Simulation summary

Task: estimate the WC result for GaPSZn (R3m).
Answer: atomic volume 19.9 A^3/atom

Q: What does PBE give for AuCu3-type Sn3Y?
A: The lowest zone-center optical phonon frequency (negative if imaginary) is 71.76 1/cm.

Task: estimate the PET-OMat-S (machine-learned potential) result for Ti2WAl5 (Pmm2) (-1% biaxial strain in the (001) plane).
Answer: strain energy 1.790 meV per atom and mean in-plane stress (negative in compression) -1.820 GPa

Task: estimate the rev-vdW-DF2 result for CdGe2CuO4 (P4mm) (at 1 GPa).
Answer: cell parameter a 3.823 Å, c-axis length 7.556 Å, density 5.793 g/cm3, average nearest-neighbor distance ⟨dNN⟩ 2.065 Å and average nearest-neighbor distance at the 4-coordinate Ge site 2.148 Å

Task: estimate the PBE result for HfO2 (P42/nmc).
Answer: elastic constant C33 265.2 GPa, elastic constant C44 2.16 GPa and ν (Hill average) 0.394
Experiment gives HfO2 (phase not stated) a Poisson's ratio of 0.2.

Task: estimate the MACE-MPA-0 (machine-learned potential) result for As2GaIn3P2 (Cm) (ε_[010] = -1%, uniaxial).
Answer: atomic volume 26.5 A^3/atom

Q: What does PBEsol give for a nanosheet of CdSSeSn (ε_biax = -1.6% in plane)?
A: The ionization potential is 4.03 eV.

Task: estimate the PBEsol result for NaSe2Y (R-3m).
Answer: theoretical lowest direct bandgap 2.678 eV

Task: estimate the PBEsol result for TiWN2 (R-3m) (at 3 GPa).
Answer: average DOS within approximately ±0.2 eV of the Fermi level 0.503 states/eV per atom and ⟨vF⟩ 6.344 10⁵ m/s

Task: estimate the PBE result for CrB-type BV (Cmcm) (+1.5% (001) biaxial strain).
Answer: atomic volume 9.3 A^3/atom
In experiments on unstrained BV (Cmcm), the volume is 9.16 Å³/atom (295 K, diffraction).

Task: estimate the LDA result for diamond cubic Si (Fd-3m) (remark: without LO-TO splitting).
Answer: highest Γ-point phonon frequency 520 1/cm
Experimentally, it has a highest zone-centre phonon of 523 cm⁻¹ (298 K, Raman scattering).

Q: What does MACE-MPA-0+D3(BJ) (machine-learned potential) give for α-cristobalite SiO2 (P41212)?
A: The ΔE (vs. P3121 phase) is 11.16 meV per atom.

Task: estimate the PET-OMAD-S (machine-learned potential) result for Nb2O5 (Cmmm) (ε_[001] = +1%, uniaxial).
Answer: strain energy 2.622 meV per atom and uniaxial stress σ (positive in tension) 6.031 GPa

Task: estimate the HSE06@PBE result for La3O8Re (Cmcm) ([010], [100] shear strain component = +3.38%).
Answer: theoretical lowest direct bandgap 3.434 eV

Q: What does PBE+D3(BJ) give for MoS8Sn2Ta (Pmm2)?
A: The atomic volume is 20.6 A^3/atom.

Task: estimate the HSE06@PBE result for LiSbSe2 (R-3m).
Answer: theoretical lowest direct bandgap 0.969 eV